1. hexagonal ZnS, +3.6% shear deformation between [11-20] and [1-100]: PET-OMat-S (machine-learned potential) (remark: without LO-TO splitting) top optical phonon 321 cm⁻¹ [experiment: unstrained ZnS (F-43m): highest zone-centre phonon = 276.9 cm⁻¹ (inelastic neutron scattering at room temperature)]
2. LuNbO₄ (P2₁): MACE-MPA-0 (machine-learned potential) (remark: without LO-TO splitting) top optical phonon 733 cm⁻¹
3. C, 2D sheet: r2SCAN meta-GGA (remark: without LO-TO splitting) top optical phonon 1597 cm⁻¹
4. ZnAl₂ (P-3m1), -3% isotropic strain within the (0001) plane: PET-OMAD-S (machine-learned potential) (remark: without LO-TO splitting) top optical phonon 266 cm⁻¹
5. anatase TiO2 (I41/amd), +1.5% shear strain between [100] and [001]: GFN1-xTB (tight binding) (remark: without LO-TO splitting) top optical phonon 540 cm⁻¹ [experiment: unstrained TiO2 (anatase, I41/amd): highest zone-centre phonon = 639 cm⁻¹ (powder, Raman)]
6. NbP (I41md), +3% uniaxial strain along [001], other dimensions held: GGA-PBE (remark: without LO-TO splitting) top optical phonon 367 cm⁻¹ [experiment: unstrained NbP (I41md): highest zone-centre phonon = 391 cm⁻¹ (single crystal, Raman at room temperature)]
7. TaNbP₂ (Imm2): PET-OMat-S (machine-learned potential) (remark: without LO-TO splitting) top optical phonon 382 cm⁻¹
8. InGaAs₂ (P3m1), -0.75% isotropic strain within the (11-20) plane: PET-MAD-S 1.6 (machine-learned potential) (remark: without LO-TO splitting) top optical phonon 247 cm⁻¹
9. ZrSnS₄, 2D sheet, uniaxial strain of +1% in the sheet plane, transverse to the shortest primitive vector: GGA-PBE (remark: without LO-TO splitting) top optical phonon 334 cm⁻¹
10. GeSnO₄ (Cmmm), -1.5% strain applied along the [010] axis: DFT-LDA (remark: without LO-TO splitting) top optical phonon 813 cm⁻¹
11. LiNa₂CuSe₂ (P-6m2): PET-OMAD-S (machine-learned potential) (remark: without LO-TO splitting) top optical phonon 460 cm⁻¹
12. α-Ta₂C (P-3m1): GGA-PBE (remark: without LO-TO splitting) top optical phonon 647 cm⁻¹